Computed values

| Formula | Symmetry | System | Theory | Remark | Computed bandgap [eV] | observed |
|---|---|---|---|---|---|---|
| ordered InP0.2Sb0.8 | R3m, #160 | (0001) biaxial strain, ε = +3% | HISS | - | 0.22 | - |
| CsLiTe | P4/nmm, #129 | - | HSE06 hybrid DFT | - | 3.06 | - |
| ZrRuAu2 | P4/mmm, #123 | - | OFR2 | - | 0.00 | - |
| InGaPSb | Pm, #6 | - | PBEsol0+SOC | - | 0.98 | - |
| Ta4NiCo | I422, #97 | - | HSE06 hybrid DFT | - | 0.00 | - |
| ScRhTe | F-43m, #216 | - | optB86b-vdW | - | 0.48 | - |
| Pd4InGaAl4 | C2/m, #12 | under uniaxial strain of -1% in the [001] direction | HSE06 hybrid DFT | - | 0.00 | - |
| TlAgS | P4/nmm, #129 | - | SCAN+rVV10 | - | 0.69 | - |
| BaSrHgP2 | Cmc21 | - | r²SCAN+D3(BJ) | - | 0.69 | - |
| lithium fluorosulfate | C2/m, #12 | (001) biaxial strain, ε = +1.5% | OFR2 | - | 6.09 | - |
| MgCd3S2Te2 | Amm2 | - | HSE06 hybrid DFT | - | 1.64 | - |
| BaBi2Se4 | R-3m | on the lattice of BaBi2S4 | r²SCAN+rVV10 | - | 0.78 | - |
| Al5P2AsSb2 | R3m | - | r²SCAN0 | - | 1.79 | - |
| CuGaSn | P4/nmm, #129 | - | HSE06 hybrid DFT | - | 0.00 | - |
| LaSeAt | R-3m | - | HSE06+D3(BJ) | - | 2.93 | - |
| MnCo2Ge | Fm-3m, #225 | at 2.5 gigapascals | optB88-vdW+SOC | - | 0.00 | MnCo2Ge (L21 Heusler, Fm-3m) at ambient pressure: band gap 0 eV (metallic, no gap) |
| Ta5Si | P2/m, #10 | - | r2SCAN meta-GGA | doubtful | 0.00 | - |
| Mg3La | Fm-3m, #225 | - | HSEsol | - | 0.00 | band gap 0 eV (a metal, no gap) |
| NaHgSbTe4 | I-4 | - | HSE12s | - | 1.59 | - |
| Rb2SnZn2Te4 | C2/m, #12 | - | HSEsol | - | 0.94 | - |
| MnCuPt8 | P4/m, #83 | - | HSE06 hybrid DFT | not the ground state | 0.00 | - |
| Cu3PSe4 | P-43m | -0.5% biaxial strain in the (001) plane | HSE06 hybrid DFT | doubtful | 0.31 | unstrained Cu3PSe4 (Pmn21): band gap 1.4 eV (powder, 295 K, diffuse reflectance) |
| TiMnTe4 | P-3m1, #164 | +0.75% [11-20]/[0001] shear strain | HSE03 | - | 0.00 | - |
| SrBaTi2N4 | P4mm | - | GW (G0W0 from r²SCAN) | - | 1.89 | - |
| CaYCd2 | Fm-3m, #225 | - | r²SCAN+SOC | - | 0.00 | - |
| Ba2ZrTiO6 | Fm-3m, #225 | under uniaxial strain of -0.75% in the [111] direction | r2SCAN meta-GGA | - | 2.78 | unstrained Ba2ZrTiO6 (alloy, Pm-3m): band gap 3.3 eV (diffuse reflectance) |
| HgBeS2 | Cm, #8 | - | HSE06 hybrid DFT | - | 2.12 | - |
| C2INO | P-1, #2 | same cell size and shape as C2BrNO | r²SCAN+D3(BJ)-ATM | - | 1.94 | - |
| PtAg3 | Pm-3m, #221 | uniaxial strain ∥ [001]: +2%, transverse dimensions constant | HISS | - | 0.00 | - |
| CsLaTe2 | R3m, #160 | under uniaxial strain of -1.2% in the [11-20] direction | DSH | - | 2.77 | - |
| Ba2TeBr2 | R-3m, #166 | - | r²SCAN0 | - | 4.40 | - |
| Ag3GeS4 | I-42m, #121 | - | rev-vdW-DF2 | - | 0.00 | - |